Simulation summary

Ca5Ir2ICl [Aea2] by r²SCAN → density 4.82 g/cm³, energy above competing phases 44 meV/atom, cohesive energy 4.00 eV/atom, states at Fermi level 0.31 per eV per atom
As6 In2 Sr9 Te3 [Pmmn, No. 59] by HSE06 → calculated least direct gap 0.98 eV, calculated band gap with spin-orbit coupling 0.90 eV
K2 Nb4 O9 W1 [P4mm, No. 99] by r²SCAN → formation energy -2.44 eV/atom
CdTi2O5 [Cmcm] by r²SCAN → calculated least direct gap 3.16 eV
Ca3BeV12O32 [P1], (001) surface by r²SCAN (remark: perhaps lowered by a distortion) → surface energy 0.45 J/m2
Co1 Ni1 Si2(10-1) surface [P2<sub>1</sub>, No. 4], spin-restricted by PBEsol → work function 4.83 eV
Al1 Ba1 Ge1(10-12) surface [P-6m2, No. 187] by r²SCAN → surface energy 0.80 J/m2
Ba1 O3 Ru1 [P2<sub>1</sub>/m, No. 11] by r²SCAN → largest atomic moment 0.69 μB, magnetisation 0.00 T, lead of parallel spins over the best other order -28 meV per magnetic atom [measured: Ba1 O3 Ru1 (3C cubic perovskite, Pm-3m): saturation moment per atom 0.16 μB]
4H-ZnSe [P6<sub>3</sub>mc, No. 186] by r2SCAN+rVV10 → bulk modulus 68 GPa [measured: ZnSe (zincblende, F-43m): bulk modulus 62.4 GPa]
Al1 Ga2 Ni3 [P-6m2, No. 187] by r²SCAN → magnetic moment 0.00 μB/atom
F4 Pb1 Sr1 [P4/mmm, No. 123], Y-for-Sr substitution (YSr) by r2SCAN+rVV10, against HSE06's band edges → defect's donor level, below the conduction-band bottom 0.69 eV, defect's deepest level, from the nearer band edge 0.69 eV
K3 O4 Pt1 [P4/mmm, No. 123] by r²SCAN → shear modulus 23 GPa, Young's modulus 58 GPa
zvyagintsevite (Pd<sub>3</sub>Pb) by PBEsol → density 13.29 g/cm³, states at Fermi level 0.20 per eV per atom [measured: density 13.32 g/cm³ (synthetic)]
Te3 Zr1 [C2/m, No. 12] by r2SCAN+D4 → density 6.68 g/cm³, energy above competing phases 76 meV/atom, states at Fermi level 0.50 per eV per atom [measured: Te3 Zr1 (P21/m): density 6970 kg/m³, or 6.97 g/cm³]
Al17 H3 P18 [Cm, No. 8] by r²SCAN → volume 19.7 Å³/atom
Y3Ir7Si4 [C2/m] by r²SCAN → formation energy -1.03 eV/atom